DFT results

| compound | symmetry | observed | functional | remark | result |
|---|---|---|---|---|---|
| La3AuGe3 | Imm2 | - | DFT-r2SCAN | metallic, and in good metals electrons carry most of the heat | bulk over shear modulus 1.91; longitudinal sound speed 4.02 km/s; transverse sound speed 2.23 km/s; mean sound speed 2.49 km/s; Debye temperature 250 K; minimum lattice thermal conductivity 0.54 W/(m K) |
| FrRb3H4 | I4/mmm | - | r2SCAN+rVV10 | - | volume 28 Å³/atom |
| YSc2Al | P4/mmm | - | DFT-r2SCAN | - | states at the Fermi level per eV per atom of its element (Y 4d) 0.76; states at the Fermi level per eV per atom of its element (Sc 3d) 0.87; states at the Fermi level per eV per atom of its element (Al 3p) 0.16 |
| Sc4Ni2IrCu | R-3m | - | DFT-r2SCAN | - | energy of formation -0.6 eV/atom |
| SrCu2Sb2 | C2/m | SrCu2Sb2 (P4/nmm): band gap = 0 eV (a metal, no gap) | DFT-r2SCAN | - | calculated band gap with spin-orbit coupling 0.00 eV |
| Li3MnU2Se6 | C2/m | - | DFT-r2SCAN | - | field gradient Vzz (Mn) 0.26 ×10²¹ V/m²; field gradient's asymmetry (Mn) 0.22; quadrupole coupling size (Mn) 2.09 MHz; highest NQR line (Mn) 0.622 MHz |
| Ca3Au2Sn2 | C2/m | - | DFT-r2SCAN | - | nearest neighbours (Au–Sn) 2.78 Å; nearest neighbours (Ca–Au) 3.10 Å |
| Rb3ScTa2O8 | P-3m1 | - | DFT-r2SCAN | - | electrons per atom (filled shells, Rb 4p) 6.0; band centre from the valence band top (filled shells, Rb 4p) -8.80 eV; electrons per atom (filled shells, Sc 3d) 1.1; band centre from the valence band top (filled shells, Sc 3d) -2.56 eV; electrons per atom (filled shells, Ta 5d) 2.6; band centre from the valence band top (filled shells, Ta 5d) -2.63 eV |
| Ba5Ag3 | P4/ncc | - | DFT-r2SCAN | - | volume 41 Å³/atom |
| KTa2Cl11 | P-1 | - | r2SCAN+rVV10 | - | electrons per atom (filled shells, K 3p) 6.0; band centre from the valence band top (filled shells, K 3p) -11.54 eV; electrons per atom (filled shells, Ta 5d) 3.3; electrons per atom (filled shells, Cl 3p) 5.3; band centre from the valence band top (filled shells, Cl 3p) -1.74 eV |
| CuMn2(PO4)2 | P-1 | - | r2SCAN+U | - | net moment 0.7 μB/atom |
| La4Mn6O19 | I23 | - | r2SCAN+U | - | elastic constant (C11) 270 GPa; elastic constant (C12) 90.6 GPa; elastic constant (C44) 67.8 GPa |
| Sr4Cu2Au5 | P2/m | - | DFT-r2SCAN | - | nearest neighbours (Cu–Cu) 2.37 Å; nearest neighbours (Cu–Au) 2.56 Å; nearest neighbours (Au–Au) 2.81 Å; nearest neighbours (Sr–Au) 3.16 Å |
| CrAl5 | R-3c | - | DFT-r2SCAN | - | elastic constant (C11) 192 GPa; elastic constant (C12) 45.2 GPa; elastic constant (C13) 27.3 GPa; elastic constant (C33) 161 GPa; elastic constant (C44) 88.7 GPa; elastic constant (C14) 1.5 GPa |
| Sr2MgNiIn6 | P-3m1 | - | DFT-r2SCAN | - | states at the Fermi level 0.45 per eV per atom |
| La8CO4N3 | R-3m | - | DFT-r2SCAN | - | unscreened plasma energy of free electrons 4.56 eV; lowest plasmon 12.02 eV; sunlight absorbed by an opaque piece 57 %; daylight through a 10 nm film 82 %; width of hyperbolic range 0.00 eV; mean interband ε2 from 800 to 2500 nm 0.67 |